{"formula": "zinc-blende ZnSe", "sg": "F-43m", "case": "(110) facet, 6.0 Å thick", "xc": "TPSS", "CBM depth below vacuum [eV]": 3.52, "experiment": "electron affinity = 4.12 eV ((110) face, photoemission ionisation energy minus band gap)"}
{"formula": "TaVN2", "sg": "P-6m2", "case": "(11-20) facet, 4.3 Å thick", "xc": "GGA-PBE", "vacuum work function [eV]": 3.94}
{"formula": "Pb3CSe", "sg": "P3m1", "xc": "PET-MAD-S 1.6 (machine-learned potential)", "remark": "doubtful: it includes the strain energy of another functional's geometry", "ΔH_f [eV atom⁻¹]": 0.43}
{"formula": "CdZn4Se3Te2", "sg": "R3m", "xc": "Stillinger-Weber (force field)", "remark": "without LO-TO splitting", "top zone-centre optical mode [cm⁻¹]": 320}
{"formula": "PtNiAl2", "sg": "I4/mmm", "case": "(100) surface, 10.4 Å film", "xc": "r²SCAN", "average nearest-neighbor distance ⟨d_NN⟩ [Å]": 2.489, "film thickness (nucleus to nucleus) [Å]": 8.482, "minimum nearest-neighbour distance [Å]": 2.400}
{"formula": "4H-silicon carbide", "xc": "HSE06@PBE", "calculated min. direct gap [eV]": 4.417, "experiment": "SiC (cubic, F-43m): smallest direct gap = 6.0 eV (300 K)"}
{"formula": "ScGaO3", "sg": "C2/m", "xc": "MACE-MPA-0+D3(BJ) (machine-learned potential)", "lowest zone-center optical phonon frequency (negative if imaginary) [cm⁻¹]": 94.21}
{"formula": "L12 MgAg3", "case": "(111) facet, 4.7 Å thick", "xc": "DFT-LDA", "density of states within about 0.2 eV of the Fermi energy [states/eV per atom]": 0.345}
{"formula": "TiW3Te6S2", "case": "2D sheet", "xc": "revPBE", "remark": "doubtful: it includes the strain energy of another functional's geometry", "mixing enthalpy ΔH_mix with respect to W2Te3S and Ti2Te3S in the same 2D structure [meV atom⁻¹]": 21.72}
{"formula": "L12 lanthanum tristannide", "sg": "Pm-3m", "xc": "r²SCAN", "lattice constant a [Å]": 4.802, "experiment": "a = 4.778 Å (polycrystal, powder X-ray diffraction)"}
{"formula": "ordered Ta0.4Nb0.6N", "sg": "C2", "case": "As_N (site 1 of 3), 6.67% As doping", "xc": "r²SCAN", "lattice constant a [Å]": 10.71, "b lattice parameter [Å]": 5.175, "c [Å]": 4.180, "doped-site bond distance d_avg, averaged over the 6 nearest neighbours [Å]": 2.394, "relative variation of the volume per atom [%]": 4.239}
{"formula": "Y2Hf2Zr3Ti", "sg": "Fmm2", "xc": "GGA-PBE", "mean atomic volume [Å³/atom]": 24.2}
{"formula": "Ta6NbRu5Cu2", "sg": "Pm", "case": "neutral Ru-on-Cu antisite (13-fold site), 28-atom cell, from the pure elements", "xc": "GGA-PBEsol", "formation energy [eV]": -0.92}
{"formula": "Pt3Al", "sg": "P4/mbm", "xc": "r²SCAN", "density of states within about 0.4 eV of the Fermi energy [states/eV per atom]": 0.514}
{"formula": "anti-NiAs-type rhodium monoboride", "xc": "GGA-PBEsol", "density of states within about 0.2 eV of the Fermi energy [states/eV per atom]": 0.132}
{"formula": "YHf", "sg": "C2/m", "xc": "SCAN", "remark": "doubtful: it includes the strain energy of another functional's geometry", "enthalpy of mixing ΔH_mix with respect to pure P63/mmc yttrium and P63/mmc hafnium [meV atom⁻¹]": 174.0}
{"formula": "HfZrS4", "sg": "P21/m", "case": "sheet, 2 layers", "xc": "r2SCAN+rVV10", "remark": "doubtful", "conduction-band effective mass [m0]": 0.50}
{"formula": "CoNiSi4", "sg": "P4/mmm", "case": "(101) facet, 12.3 Å thick", "xc": "GGA-PBE", "density of states within about 0.2 eV of the Fermi energy [states/eV per atom]": 0.260}
{"formula": "CoPt", "case": "(11-20)-oriented film, thickness ≈ 8 Å, indexed as {110} in the underlying cubic cell, Fe substituted for the outermost Co", "xc": "DFT-LDA", "density of states within about 0.2 eV of the Fermi energy [states/eV per atom]": 1.198, "degree of spin polarisation around E_F [%]": -55.16, "highest spin magnetic moment among all atomic sites [μB]": 3.004}
{"formula": "In6P5As", "sg": "C222", "case": "neutral H interstitial, 24-atom cell, from the pure elements", "xc": "PET-OMat-S (machine-learned potential)", "formation energy [eV]": 0.88}
{"formula": "InBP2", "sg": "P3m1", "case": "V_P⁰ (4-fold site), supercell size: 36 atoms", "xc": "r²SCAN", "density of states within about 0.4 eV of the Fermi energy [states/eV per atom]": 0.112}
{"formula": "millerite (nickel(II) sulfide)", "case": "Cu_Ni, 6.67% Cu doping", "xc": "GGA-PBEsol", "density of states within about 0.4 eV of the Fermi energy [states/eV per atom]": 0.523}
{"formula": "ZnSnAs2", "sg": "R3m", "case": "neutral Zn-on-As antisite (next to 1 Sn and 3 Zn), 28-atom cell, from the pure elements", "xc": "PET-MAD-S 1.6 (machine-learned potential)", "formation energy [eV]": 1.96}
{"formula": "ordered Mg0.5Cd0.5S", "sg": "P4/mmm", "case": "P_S (next to 2 Cd and 4 Mg), 1-in-16 replacement", "xc": "WC", "remark": "doubtful", "total spin magnetic moment of the cell [μB]": 0.194, "highest spin magnetic moment among all atomic sites [μB]": 0.058}